First-principles data

TiPd3 [I4/mmm]
functional: DFT (PBEsol)
ρ: 10.52 g/cm3
total density of states (TDOS) at EF: 0.27 per eV per atom

Cs3BiBr6 [P42/m]
functional: r2SCAN meta-GGA
computed Eg: 3.81 eV

CaSiH [R-3m]
functional: linear response in PBEsol
electron-phonon coupling constant: 0.30

LiRaP [No. 129]
functional: HSE06 hybrid DFT
computed minimum vertical gap between the valence and conduction bands: 0.85 eV

LiLuF4 [No. 140]
functional: r2SCAN meta-GGA
volume: 11.4 Å3/atom

NbMo2ReTe8 [No. 25]
functional: HSE06 hybrid DFT
computed minimum vertical gap between the valence and conduction bands: 1.13 eV

BaAlSn [P-6m2]
functional: r2SCAN, for the best-conducting or the mean polarisation
photon energy at which the imaginary part of the interband dielectric function reaches 1 (highest-conductivity polarization or polarization average): 0.46 eV

PbO [Pnma]
functional: r2SCAN+rVV10
remark: without LO-TO splitting
highest optical phonon frequency at Γ: 532 1/cm

MgNiSb [No. 62]
functional: DFT (PBEsol)
net magnetization: 0.00 μB/atom

spinel CdIn2O4
functional: r2SCAN meta-GGA
computed Kane energy parameter of the lowest vertical band-to-band transition: 0.00 eV

BaNbO2N [Pmc21]
functional: DFT (PBEsol)
net magnetization: 0.00 μB/atom

ZnCN2 [No. 122]
functional: r2SCAN meta-GGA
volume: 13.1 Å3/atom
experiment: volume = 13.16 Å³/atom (293 K, diffraction)

Li2Ge3ON4 [No. 4]
functional: an independent-particle absorption spectrum (r2SCAN+rVV10, shifted to HSE06's gap)
double refraction for 589 nm light: 0.026
real part of the complex refractive index at 589 nm: 2.09
computed absorption onset relative to the band gap: 0.07 eV

antiperovskite Sc3SnC
functional: r2SCAN meta-GGA
ρ: 4.77 g/cm3
ΔE vs. competing phases: -123 meV atom⁻¹
cohesive energy Ec: 5.49 eV/atom
total density of states (TDOS) at EF: 0.51 per eV per atom

LuAg2ScO4 [No. 10]
functional: r2SCAN meta-GGA
ρ: 7.07 g/cm3
ΔE vs. competing phases: 10 meV atom⁻¹
cohesive energy Ec: 5.66 eV/atom

Nb2O3Br3 [No. 5]
functional: HSE06 hybrid DFT
computed minimum vertical gap between the valence and conduction bands: 1.70 eV

CaC2 [Immm]
functional: DFT (PBE)
volume: 10.7 Å3/atom
experiment: CaC2 (P-1): volume = 16.32 Å³/atom (diffraction)

Na3SbS3 [No. 160]
functional: r2SCAN+rVV10
ρ: 2.63 g/cm3
ΔE vs. competing phases: 85 meV atom⁻¹
cohesive energy Ec: 3.16 eV/atom

Na2AgBi [No. 63]
functional: PET-OMAD
isochoric thermal pressure coefficient γV (ML potential, 300 K): 2.19 MPa/K

ThMo2B6 [No. 71]
functional: r2SCAN meta-GGA
300 K resistivity of 8-nm-wide square nanowires calculated with the r²SCAN functional: 39.4 μΩ·cm

LiBF4 [No. 31]
functional: PBEsol, for one domain at 0 K
magnitude of the longitudinal piezoelectric coefficient d33 along c: 4.3 pC/N

VB2PO8 [No. 81]
functional: r2SCAN meta-GGA
volume: 11.8 Å3/atom

AlSbO4 [No. 109]
functional: a calculation of effective masses (r2SCAN on HSE06's structure, without spin-orbit coupling)
smallest principal effective mass of holes: 1.32 m₀
maximum eigenvalue of the hole effective-mass tensor: 1.92 m₀
separation ΔE between the top valence band and the next lower band at the hole band edge: 0.70 eV
minimum energy separation to the next conduction band for states near the CBM: 2.38 eV
minimum VB1–VB2 splitting over states near the VBM: 0.61 eV

HfAl2 [No. 227]
functional: r2SCAN meta-GGA
ρ: 7.52 g/cm3
ΔE vs. competing phases: -47 meV atom⁻¹
cohesive energy Ec: 5.02 eV/atom
total density of states (TDOS) at EF: 0.23 per eV per atom
experiment: HfAl2 (P63/mmc): density = 7.532 g/cm³ (X-ray)